DFT results

crystal; space group; system; method; computed E_gap [eV]; observed
AlIn2N5Sc2; R3m; -; DFT (r2SCAN); 2.2; -
1T-TiTe2; P-3m1; sheet, 5 layers; DFT (r2SCAN); 0.0; bulk TiTe2 (P-3m1): band gap 0 eV (metallic, no gap)